Simulation summary

Compound, Symmetry, Case, Theory, Result, measured
orthorhombic ZnHgS2, "Pmn2_1, No. 31", +0.75% (001) biaxial strain, HSE06, a-axis length 4.042 angstrom; b lattice parameter 7.066 angstrom; c 6.729 angstrom; mass density 5.705 g/cc; average distance from each atom to its closest neighbor 2.411 angstrom; d_min(Zn–first shell) 2.380 angstrom, -
cubic CO2, "Pa-3, No. 205", -, HSE06+D3, a-axis length 5.663 angstrom; mass density 1.609 g/cc; average distance from each atom to its closest neighbor 1.162 angstrom, "a = 5.63 Å (pyrite type, solid), density 1.563 g/cm³ (solid, dry ice)"
tetragonal CuIn2AsSe2, "I-4m2, No. 119", -, r2SCAN, a-axis length 4.211 angstrom; c 17.52 angstrom; mass density 5.623 g/cc; average distance from each atom to its closest neighbor 2.530 angstrom; d_min(In–first shell) 2.619 angstrom; longest center-to-vertex distance in the In coordination polyhedron 2.638 angstrom, -
LaYAgZn, P4mm, -, r2SCAN, a-axis length 3.666 angstrom; c 7.450 angstrom; mass density 6.652 g/cc; average distance from each atom to its closest neighbor 3.122 angstrom, -
2H-YCuO2, P63/mmc, -, r2SCAN, a-axis length 3.533 angstrom; c 11.33 angstrom; mass density 5.002 g/cc; average distance from each atom to its closest neighbor 1.927 angstrom, "a = 3.522, c = 11.42 Å (powder)"
orthorhombic Cd2Ag3, "Immm, No. 71", -, r2SCAN, a-axis length 2.984 angstrom; b lattice parameter 4.118 angstrom; c 14.98 angstrom; mass density 9.894 g/cc; average distance from each atom to its closest neighbor 2.938 angstrom; d_min(Cd–first shell) 2.928 angstrom, -
cubic NbCoNiAl, "F-43m, No. 216", +1% uniaxial deformation along [111], r2SCAN, a-axis length 5.973 angstrom; mass density 7.405 g/cc; average distance from each atom to its closest neighbor 2.578 angstrom; d_min(Ni–first shell) 2.576 angstrom; longest center-to-vertex distance in the Ni coordination polyhedron 2.616 angstrom; mean lateral strain ε_lat -0.237 %, -
Li2SnGeS4, Cm, -, HSE06, a-axis length 8.317 angstrom; b lattice parameter 9.172 angstrom; c 5.951 angstrom; mass density 3.202 g/cc; average distance from each atom to its closest neighbor 2.336 angstrom; β (conventional cell) 130.4 degrees, -
orthorhombic Au3SnBi2, "Fmmm, No. 69", -, r2SCAN, a-axis length 5.854 angstrom; b lattice parameter 5.848 angstrom; c 17.39 angstrom; mass density 12.58 g/cc; average distance from each atom to its closest neighbor 2.854 angstrom; average distance from Bi to its 6 nearest neighbors 2.930 angstrom, -
orthorhombic Zr3NiN, "Cmcm, No. 63", -, r2SCAN, a-axis length 3.310 angstrom; b lattice parameter 11.10 angstrom; c 8.795 angstrom; mass density 7.123 g/cc; average distance from each atom to its closest neighbor 2.355 angstrom, -
tetragonal Cd4HgO5, "I4/m, No. 87", -, r2SCAN, a-axis length 7.516 angstrom; c 4.709 angstrom; mass density 9.117 g/cc; average distance from each atom to its closest neighbor 2.327 angstrom, -
tetragonal NbVF6, "I4/mmm, No. 139", -0.5% uniaxial deformation along [110], PBEsol, a-axis length 5.629 angstrom; c 7.919 angstrom; mass density 3.413 g/cc; average distance from each atom to its closest neighbor 1.977 angstrom; d_min(Nb–first shell) 1.988 angstrom; longest center-to-vertex distance in the Nb coordination polyhedron 2.006 angstrom, -
orthorhombic Hg4S3Te, "Amm2, No. 38", -, r2SCAN, a-axis length 4.306 angstrom; b lattice parameter 8.628 angstrom; c 12.19 angstrom; mass density 7.526 g/cc; average distance from each atom to its closest neighbor 2.601 angstrom; average distance from S to its 4 nearest neighbors 2.598 angstrom, -
Na2Pd3O4, Immm, -, HSE06, a-axis length 3.041 angstrom; b lattice parameter 5.443 angstrom; c 13.27 angstrom; mass density 6.489 g/cc; average distance from each atom to its closest neighbor 2.102 angstrom; d_min(Na–first shell) 2.352 angstrom, "density 6.49 g/cm³ (orthorhombic, X-ray density, X-ray diffraction)"
trigonal ZnAl2SnO6, "P-3m1, No. 164", +2.4% (0001) biaxial strain, r2SCAN+D3(BJ), a-axis length 3.163 angstrom; c 12.81 angstrom; mass density 4.997 g/cc; average distance from each atom to its closest neighbor 1.895 angstrom; d_min(Zn–first shell) 2.126 angstrom; longest center-to-vertex distance in the Zn coordination polyhedron 2.126 angstrom, -
monoclinic Ga2AlB3N2As4, "Cm, No. 8", -, PBEsol, a-axis length 17.98 angstrom; b lattice parameter 3.403 angstrom; c 6.004 angstrom; mass density 5.040 g/cc; average distance from each atom to its closest neighbor 1.915 angstrom; β (conventional cell) 109.2 degrees, -
3R-MoS2, "R3m, No. 160", -2.4% (0001) biaxial strain, rev-vdW-DF2, a-axis length 3.098 angstrom; c 18.73 angstrom; mass density 5.124 g/cc; average distance from each atom to its closest neighbor 2.396 angstrom; d_min(S–first shell) 2.396 angstrom; longest center-to-vertex distance in the S coordination polyhedron 2.397 angstrom, "unstrained MoS2 (3R, R3m): a = 3.16, c = 18.33 Å, density 5.0098 g/cm³ (single crystal)"
xenotime-type LuPO4, -, +1.5% uniaxial deformation along [001], r2SCAN, a-axis length 6.764 angstrom; c 6.044 angstrom; mass density 6.484 g/cc; average distance from each atom to its closest neighbor 1.660 angstrom; d_min(Lu–first shell) 2.250 angstrom; longest center-to-vertex distance in the Lu coordination polyhedron 2.373 angstrom, "unstrained LuPO4 (I41/amd): density 6.5 g/cm³ (single crystal, Ce-activated); unstrained LuPO4 (zircon, I41/amd): a = 6.792, c = 5.955 Å"
cubic Cs2AgBiBr6, "Fm-3m, No. 225", pressurized to 4 GPa, HSE06, a-axis length 10.93 angstrom; mass density 5.402 g/cc; average distance from each atom to its closest neighbor 2.935 angstrom; d_min(Bi–first shell) 2.772 angstrom; longest center-to-vertex distance in the Bi coordination polyhedron 2.772 angstrom; ΔV/V -12.15 %, "Cs2AgBiBr6 (cubic double perovskite, Fm-3m) at ambient pressure: a = 11.27 Å (single crystal, single-crystal X-ray diffraction)"
orthorhombic BaAuZn2Ga, "Imm2, No. 44", pressurized to 2 GPa, r2SCAN, a-axis length 4.626 angstrom; b lattice parameter 4.670 angstrom; c 10.05 angstrom; mass density 8.181 g/cc; average distance from each atom to its closest neighbor 2.758 angstrom; average Au-site bond length (4 nearest neighbors) 2.622 angstrom, -
RbK2ReO4, I-4, at 15 GPa, r2SCAN, a-axis length 6.080 angstrom; c 6.470 angstrom; mass density 5.747 g/cc; average distance from each atom to its closest neighbor 2.093 angstrom; d_min(K–first shell) 2.513 angstrom; longest center-to-vertex distance in the K coordination polyhedron 2.556 angstrom, -
Ag2CdPbS2Se2, Fmm2, -, r2SCAN, a-axis length 8.318 angstrom; b lattice parameter 8.535 angstrom; c 12.17 angstrom; mass density 5.822 g/cc; average distance from each atom to its closest neighbor 2.564 angstrom; d_min(Pb–first shell) 2.572 angstrom, -
trigonal HfSnSSe3, "P3m1, No. 156", pressurized to 4 GPa, HSE06+D3, a-axis length 3.670 angstrom; c 11.57 angstrom; mass density 6.966 g/cc; average distance from each atom to its closest neighbor 2.610 angstrom; d_min(Sn–first shell) 2.557 angstrom; longest center-to-vertex distance in the Sn coordination polyhedron 2.645 angstrom, -
orthorhombic SeO2, "Pmc2_1, No. 26", +1% uniaxial deformation along [010], HSE06+D3, a-axis length 5.069 angstrom; b lattice parameter 4.546 angstrom; c 7.772 angstrom; mass density 4.115 g/cc; average distance from each atom to its closest neighbor 1.675 angstrom; d_min(O–first shell) 1.616 angstrom, "unstrained SeO2 (selenolite, tetragonal, P42/mbc): density 4.161 g/cm³ (299 K, X-ray diffraction)"
tetragonal Cs2Na2Mg4SbAs3, "I4mm, No. 107", -, r2SCAN, a-axis length 6.421 angstrom; c 17.90 angstrom; mass density 3.401 g/cc; average distance from each atom to its closest neighbor 2.974 angstrom; d_min(Mg–first shell) 2.671 angstrom; longest center-to-vertex distance in the Mg coordination polyhedron 3.289 angstrom, -
triclinic PbGeSi, "P-1, No. 2", -, r2SCAN, a-axis length 4.183 angstrom; b lattice parameter 6.105 angstrom; c 7.324 angstrom; mass density 6.298 g/cc; average distance from each atom to its closest neighbor 2.503 angstrom; average distance from Pb to its 4 nearest neighbors 2.766 angstrom, -
rhombohedral Na2LiAg3C6, "R32, No. 155", +0.75% uniaxial deformation along [11-20], r2SCAN, a-axis length 7.172 angstrom; c 15.87 angstrom; mass density 3.141 g/cc; average distance from each atom to its closest neighbor 1.749 angstrom; d_min(Na–first shell) 2.577 angstrom; longest center-to-vertex distance in the Na coordination polyhedron 2.590 angstrom, -
cubic Ba2ZrPdO6, "Fm-3m, No. 225", -, r2SCAN, a-axis length 8.191 angstrom; mass density 6.869 g/cc; average distance from each atom to its closest neighbor 2.197 angstrom; average distance from Ba to its 12 nearest neighbors 2.896 angstrom, -
PtPdCuSn, I-4m2, -, r2SCAN, a-axis length 4.050 angstrom; c 7.516 angstrom; mass density 13.03 g/cc; average distance from each atom to its closest neighbor 2.762 angstrom, -
orthorhombic BaGa2Se4, "Cccm, No. 66", -, r2SCAN, a-axis length 6.300 angstrom; b lattice parameter 11.40 angstrom; c 11.46 angstrom; mass density 4.780 g/cc; average distance from each atom to its closest neighbor 2.551 angstrom; average distance from Ga to its 4 nearest neighbors 2.425 angstrom, "density 4.78 g/cm³ (SrAl2Se4 type, directly measured density)"
HfPb2, P21/m, -, PBEsol, a-axis length 4.268 angstrom; b lattice parameter 4.405 angstrom; c 8.087 angstrom; mass density 13.42 g/cc; average distance from each atom to its closest neighbor 3.078 angstrom; average distance from Hf to its 12 nearest neighbors 3.283 angstrom, -
monoclinic NaNiO2, "P2_1/c, No. 14", -, r2SCAN, a-axis length 5.418 angstrom; b lattice parameter 3.003 angstrom; c 5.004 angstrom; mass density 4.835 g/cc; average distance from each atom to its closest neighbor 1.992 angstrom; β (conventional cell) 106.4 degrees, "NaNiO2 (monoclinic low-temperature form, C2/m): density 4.72 g/cm³"